rhombohedral Ba2LaSbO6 (space group R-3)
functional: PBE
calculated Eg^dir: 3.849 eV

monoclinic LaTaO4 (space group P21/c)
functional: PBEsol
calculated Eg^dir: 3.492 eV

Pb2Sn2I7Br, sheet
functional: HSE06
calculated Eg^dir: 3.258 eV

Sn2Ge2SeS2Te (space group Pm), +1.6% uniaxial strain along [001], other dimensions held
functional: PBE0@PBE
calculated Eg^dir: 1.605 eV

orthorhombic Na2TeO3 (space group Pma2), +0.75% strain applied along the [100] axis
functional: HSE06@PBE
calculated Eg^dir: 4.418 eV

trigonal TiO2 (space group P3121), under uniaxial strain of +1.5% in the [0001] direction, other dimensions fixed
functional: PBE
calculated Eg^dir: 3.339 eV
measured: unstrained TiO2 (anatase, I41/amd): smallest direct gap 3.5 eV

antifluorite Mg2Ge (space group Fm-3m), at 1 GPa
functional: r2SCAN
calculated Eg^dir: 1.800 eV
measured: Mg2Ge (fluorite, Fm-3m) at ambient pressure: smallest direct gap 1.6 eV (Γ15 to Γ1 transition, from optical spectra)

Ca2PI (space group R-3m), +2.4% uniaxial strain along [11-20]
functional: HSE06@PBE
calculated Eg^dir: 2.895 eV

trigonal W4S7Se (space group P3m1), +3.6% shear deformation between [1-100] and [0001]
functional: LDA
calculated Eg^dir: 1.477 eV

monoclinic Bi3SbTe6 (space group Pm), +2.4% strain applied along the [100] axis
functional: r2SCAN+D3(BJ)
calculated Eg^dir: 0.465 eV

monoclinic Ge2SeTe (space group Cm)
functional: PBEsol
calculated Eg^dir: 0.421 eV

orthorhombic Sr2PbO4 (space group Pbam)
functional: HSE06@PBE
calculated Eg^dir: 2.818 eV
measured: band gap 1.75 eV (orthorhombic Pbam, powder, 300 K, UV-Vis diffuse reflectance)

Ga4Te3Se (space group P3m1), +2% uniaxial strain along [0001]
functional: r2SCAN+D3(BJ)
calculated Eg^dir: 0.870 eV

CdI2-type MgCl2, +1.5% biaxial strain parallel to (0001), zero out-of-plane strain
functional: HSE06@PBE
calculated Eg^dir: 6.740 eV
measured: unstrained MgCl2 (R-3m): band gap 9.2 eV

sillimanite (Al2SiO5)
functional: HSE06@PBE
calculated Eg^dir: 7.165 eV
measured: band gap 9.1 eV (single crystal, XPS valence edge plus core-level electron energy loss onset)

GaAl2B3N6 (space group P3m1)
functional: PBEsol
calculated Eg^dir: 3.580 eV